DFT results

PBE+U gives Cs2Rb4Co2O5 [P42/mnm] a formation energy of -1.38 eV per atom. MACE-MPA-0 (machine-learned potential) gives RuO2 [P42/mnm] a lowest optical phonon at the zone centre (negative if imaginary) of 136.2 cm⁻¹. PBEsol gives Ta [Fm-3m] a volume of 18.2 Å³ per atom. In the lab, Ta (P-421m) shows a volume of 18.41 Å³/atom (diffraction). PET-MAD-S 1.6 (machine-learned potential) predicts that Ge3MoSi3W2 [I4mm] has a volume of 14.2 Å³ per atom. GW (G0W0@PBE) predicts that ordered Cd0.5Zn0.5S0.5Se0.5 [P3m1] has a calculated smallest direct gap of 1.266 eV. In experiments on Cd0.5Zn0.5S0.5Se0.5 (wurtzite, P63mc), the band gap is 2.45 eV (film, 300 K, optical transmission). PBE gives Li3NbS4 [P-43m] an electron effective mass of 2.00 electron masses. PET-MAD-S 1.6 (machine-learned potential) gives O10Ta3V [Pm] ((100) biaxial strain, ε = -1.5%) (remark: without LO-TO splitting) a highest zone-center phonon of 1025 cm⁻¹. PET-MAD-S 1.6 (machine-learned potential) gives PbSi4CGe4 [Cm] a lowest optical phonon at the zone centre (negative if imaginary) of 52.96 cm⁻¹. LDA gives Al5In2 [C2/m] ((100) biaxial strain, ε = +0.5%) a volume of 18.9 Å³ per atom. mBJ gives MnO3Ti-II a calculated band gap of 1.37 eV. MACE-MPA-0 (machine-learned potential) gives CuO [P42/mmc] (+3% biaxial strain parallel to (001), zero out-of-plane strain) an energy relative to the unstrained cell of 14.95 meV/atom and a mean in-plane stress, positive in tension of 6.819 GPa. HSE06 predicts that 2H-WSe2 [P63/mmc] has a calculated band gap of 1.47 eV. Experimentally, it has a band gap of 1.2 eV (n-type).